DFT results

Calculations on PtNi7 (space group P-6m2) (+2.4% biaxial strain in the (0001) plane) with DFT-PBEsol yield a volume of 11.4 Å^3/atom. Calculations on Rb2PtF6 (space group P-3m1) with SCAN yield a volume of 15.9 Å^3/atom. Calculations on TaCuSi (space group P63/mmc) (on the lattice of HfCuSi) with DFT-r2SCAN yield a compression modulus of 138 GPa. Calculations on Ba2AgAl (space group R3m) with MACE-MPA-0 (machine-learned potential) yield a lowest zone-centre optic mode frequency (negative when imaginary) of 56.90 cm^-1. With BEEF-vdW, we obtain for MgBe3Po4 (space group P-43m) a theoretical VBM–CBM gap of 1.21 eV. Calculations on tetrabasic lead sulfate (Pb5SO8) (-2% biaxial strain in the (001) plane) with DFT-PBEsol yield a volume of 17.3 Å^3/atom. In the lab, unstrained Pb5SO8 (P21/c) shows a volume of 17.52 Å³/atom (diffraction). With revTPSS, we obtain for Ar (space group Fm-3m) (at 4.5 GPa) a theoretical lowest direct bandgap of 9.656 eV. In the lab, Ar (solid, Fm-3m) at ambient pressure shows a band gap of 14.16 eV. Calculations on Ag2In4BiSbSe4 (space group C222) with DFT-r2SCAN yield an E_form of -0.36 eV/atom. With rVV10, we obtain for Kr (space group Fm-3m) an onset of the high-absorption region (α ≥ 10/μm) of 7.477 eV, a reflectivity at 589 nm of 4.566 %, an index of refraction at 589 nm of 1.544, an imaginary part of the refractive index at 589 nm of 0.000, an index of refraction at 193 nm of 1.754 and an imaginary part of the refractive index at 193 nm of 0.000. Experimentally, Kr (solid, Fm-3m) has a refractive index of 1.367 (at 589 nm, 67 K). Calculations on NdSBr (space group P4/nmm) with DFT-PBEsol yield a ρ of 6.006 g/cm³, a mean distance to the closest neighbouring atom of 2.823 Å, a unit-cell parameter a of 4.329 Å, a unit-cell parameter c of 7.560 Å and an average Br-site bond length (12 nearest neighbors) of 3.189 Å. In the lab, NdSBr (monoclinic, P21/c) shows a density of 5.1 g/cm³ (X-ray density). Calculations on Ga6AlAsSb6 (space group R3m) with DFT-r2SCAN yield a density of electronic states g(E) within roughly 0.4 eV on either side of the Fermi level of 0.046 states/eV per atom. With PET-OMat-S (machine-learned potential), we obtain for Au3AsSSe3 (space group Cm) (remark: without LO-TO splitting) a highest optical phonon frequency at Γ of 228 cm^-1. With DFT-r2SCAN, we obtain for TiGe (space group Cmmm) (remark: without LO-TO splitting) a highest optical phonon frequency at Γ of 292 cm^-1. With DFT-r2SCAN, we obtain for VAu2 (space group P6/mmm) (remark: not the ground state; doubtful) a compression modulus of 186 GPa. Calculations on CrFe3Te4 (space group P-43m) (-3% biaxial strain in the (001) plane, other dimensions held) with DFT-PBEsol yield a density of electronic states g(E) within roughly 0.2 eV on either side of the Fermi level of 1.340 states/eV per atom, a spin polarization around the Fermi energy of -28.24 %, a max. atomic spin moment ms of 1.835 μ_B, an E_MCA (positive: easy axis, negative: easy plane) of 0.010 meV atom⁻¹, a magnetocrystalline anisotropy energy density (positive for an easy axis) of 0.073 MJ/m³ and a mL (most magnetic element) of 0.111 μ_B. Calculations on Ta2Ag9Ni (space group P4/mmm) with DFT-PBEsol yield an E_form of 0.46 eV/atom.